DFT results

HSE06+D3(BJ) gives C₇H₈N₄O in No. 4 (remark: doubtful: it relaxed to a cell whose proportions differ from the given one's by over 8%) an energy of formation of -0.16 eV per atom.

BEEF-vdW gives S1 Se3 Sn1 Ti1 in No. 6 an energy of formation of -0.71 eV per atom.

MS1 gives HfMo2Se2Te4 in P3m1 (remark: doubtful: it includes the strain energy of another functional's geometry) an energy of formation of -0.57 eV per atom.

PBEsol gives I1 La1 Nb2 Ni1 O7 in No. 123 an energy of formation of -2.54 eV per atom.

rSCAN predicts that Rb3 Sb1 Se1 Te3 in No. 160 (remark: doubtful: it includes the strain energy of another functional's geometry) has an energy of formation of -0.85 eV per atom.

SevenNet-0 (machine-learned potential) predicts that Ag1 As2 La2 O1 in No. 12 (remark: doubtful: it relaxed to a cell whose proportions differ from the given one's by over 8%) has an energy of formation of -1.68 eV per atom.

PBEsol gives Ge1 Pb1 V1 in No. 151 an energy of formation of 0.27 eV per atom.

r2SCAN predicts that GeBi2Te4 in I-4m2 has an energy of formation of -0.06 eV per atom. When GeBi2Te4 (R-3m) is measured, the formation enthalpy is -149.8 kJ/mol, or -0.2218 eV/atom (powder, 298 K, EMF of concentration cells).

rev-vdW-DF2 gives NbW3Se8 in Imm2 an energy of formation of -0.63 eV per atom.

PET-OMAD-S (machine-learned potential) gives Al2 As3 Ga5 Sb4 in No. 160 an energy of formation of -0.18 eV per atom.

BLYP+D3 gives Ag2 Cl6 K1 P1 in No. 146 (remark: doubtful: it includes the strain energy of another functional's geometry) an energy of formation of -1.08 eV per atom.

LDA gives NbAg4 in I4/m (remark: doubtful: it includes the strain energy of another functional's geometry) an energy of formation of 0.28 eV per atom.